Benchmark for C14H20N2O10 (P-1)

Volume. Calculations give 8.36 Å³/atom with r²SCAN+rVV10. Experiment gives 9.09 Å³/atom (298 K, diffraction).